DFT results

1. CdSiS3 [R-3]: vdW-DF-C09 hole mass (harmonic mean over directions) 0.648 m_e, shear modulus (Hill average) 24.87 GPa, Young's modulus (Hill average) 67.96 GPa, elastic constant C11 163.0 GPa, elastic constant C12 78.33 GPa
2. TiAgCu [I4mm]: SevenNet-l3i5 (machine-learned potential) volume 15.4 Å³/atom
3. NbW$_3$ [Immm]: DFT (PBEsol) density of states within about 0.2 eV of the Fermi level 0.393 states/eV per atom, shear modulus (Hill average) 129.6 GPa, Young's modulus (Hill average) 338.0 GPa, energy relative to the Fm-3m structure 9.41 meV/atom, Poisson's ratio (Hill average) 0.304, longitudinal speed of sound in a polycrystal 5.262 km/s
4. VSe$_2$ [R3m], at a pressure of 4 GPa: rVV10 (remark: without LO-TO splitting) highest zone-center phonon frequency 329 cm-1
5. ordered Sn$_{0.25}$Si$_{0.25}$Ge$_{0.5}$ [Pm], +2% strain applied along the [010] axis: PET-OMAD-S (machine-learned potential) (remark: without LO-TO splitting) highest zone-center phonon frequency 368 cm-1
6. ScCo$_3$B$_2$ [P6/mmm]: HSE12s calculated band gap 0.00 eV
7. 4Hb-TaS$_2$ [P6$_3$/mmc], (11$\bar{2}$0) in-plane biaxial strain of -2.25%: r²SCAN+D3(BJ) volume 18.5 Å³/atom; vs experimental value: unstrained TaS2 (Fmm2): volume = 35.06 Å³/atom (diffraction)
8. Co$_4$CuAgAl$_4$ [Pm]: PET-OMat-S (machine-learned potential) shear modulus (Hill average) 52.12 GPa, Young's modulus (Hill average) 137.9 GPa, highest zone-centre vibration of the computed cell 399.6 cm⁻¹, energy of mixing from Co2AgAl2 and Co2CuAl2 in the R3m structure 2.089 meV/atom, Poisson's ratio (Hill average) 0.323, longitudinal speed of sound in a polycrystal 5.507 km/s
9. BaB$_2$SiO$_6$ [R$\bar{3}$]: r2SCAN meta-GGA formation energy -2.91 eV/atom
10. NaAlSe$_2$S [Cm], lattice fixed to that of NaTlSe$_2$S: HSE06 hybrid DFT calculated band gap 1.39 eV
11. ordered Mg$_{0.5}$Cd$_{0.5}$Se [P$\bar{4}$m2], (100) in-plane biaxial strain of -0.75%: DFT-LDA volume 26.2 Å³/atom
12. TaBiO$_5$ [C2/c]: DD-r²SCANH calculated smallest direct gap 3.766 eV